First-principles data

| compound | symmetry | system | functional | remark | result | experiment |
|---|---|---|---|---|---|---|
| C4 Cl6 Ge2 O4 Ru1 | No. 14 | external pressure of 3 GPa | r2SCAN+D3(BJ) | doubtful | mean electron mass 7.26 electron masses | - |
| Mg6 Se1 Te5 | No. 12 | - | DFT-r2SCAN | - | computed smallest direct gap 1.097 eV | - |
| Ag2 O1 | No. 166 | +2.4% (0001) biaxial strain | DFT-PBEsol | - | volume 14.0 Å³ per atom | unstrained Ag2 O1 (Pn-3m): volume = 17.50 Å³/atom (diffraction) |
| Cs3 Ga1 O6 Tl2 | No. 12 | - | DFT-HSE06 | - | volume 16.9 Å³ per atom | - |
| Sn | No. 63 | -3% (001) biaxial strain | DFT-HSE06 | - | volume 36.4 Å³ per atom | unstrained Sn (I41/amd): volume = 27.05 Å³/atom (diffraction) |
| Hf3 S1 Se3 Te2 | No. 8 | in the Pt₃SSe₃Te₂ lattice | r2SCAN+rVV10 | - | density of states within about 0.2 eV of the Fermi level 0.104 states/eV per atom | - |
| YSc2AlN4 | C2/m | +2% biaxial strain in the (010) plane, other dimensions held | SCAN | - | hole mass (harmonic mean over directions) 0.419 m_e | - |
| Co4 Ni1 Ta1 | No. 216 | - | DFT-r2SCAN | doubtful | volume 11.9 Å³ per atom | - |